First-principles data

At the r2SCAN level, FePt4 (space group #12) shows a volume of 15 Å3/atom.
At the PBEsol level, NiAg7 (space group #225) shows a volume of 16 Å3/atom.
At the HISS level, VMoGe4 (space group #12) shows a volume of 14 Å3/atom.
According to vdW-DF-C09, ordered AlP0.4Sb0.6 (space group #5) has a volume of 26 Å3/atom.
According to r2SCAN, Pb2MgSSe2 (space group #44) (+1.5% uniaxial strain along [100]) has a volume of 26 Å3/atom.
According to vdW-DF-cx, gallium(III) nitride (space group #160) has a volume of 12 Å3/atom. Experimentally, GaN (P63mc) has a volume of 11.52 Å³/atom (diffraction).
At the PET-OMAD-S (machine-learned potential) level, 4H-silicon carbide (space group #186) shows a volume of 10 Å3/atom. Experiment gives SiC (24-layer polytype, R3m) a volume of 10.37 Å³/atom (diffraction).
According to PBEsol, zinc molybdate (space group #13) (-4.5% biaxial strain in the (100) plane) has a volume of 10 Å3/atom. When unstrained ZnMoO4 (P-1) is measured, the volume is 14.27 Å³/atom (diffraction).
According to PBEsol, Pd4CuGaP (space group #123) has a volume of 14 Å3/atom.
According to HSE06, barium polonide (space group #225) has a volume of 46 Å3/atom.
According to PBEsol, IrNi2GaB (space group #123) has a volume of 12 Å3/atom.
According to SevenNet-l3i5 (machine-learned potential), MgVGe (space group #129) has a volume of 17 Å3/atom.
According to Stillinger-Weber (force field), Cd5HgSe2Te4 (space group C2) has a volume of 32 Å3/atom.
At the PBEsol level, AgBiSF2 (space group Cmcm) shows a volume of 19 Å3/atom.
According to optB88-vdW, SrCd2As2 (space group #166) has a volume of 28 Å3/atom.
According to HSE06+D3(BJ), NSe2O (space group P-1) (at 0.5 GPa) has a volume of 18 Å3/atom.
At the r2SCAN level, HfInSe2 (space group #166) shows a volume of 28 Å3/atom.
According to PBEsol, GaAsO4 (space group C2221) has a volume of 15 Å3/atom. In the lab, GaAsO4 (P3121) shows a volume of 13.63 Å³/atom (293 K, diffraction).
According to r2SCAN, MgSc2Hf (space group #65) has a volume of 23 Å3/atom.
At the HSE06 level, Na5CuSbAs (space group #160) shows a volume of 25 Å3/atom.
At the LDA level, Au2Ga2Sn (space group #164) shows a volume of 20 Å3/atom.
According to HSE06, Pt3Si (space group #140) has a volume of 15 Å3/atom.
According to AM05, Ba3Mg2 (space group #164) has a volume of 47 Å3/atom.
At the r2SCAN level, K3AuI2 (space group #139) shows a volume of 42 Å3/atom.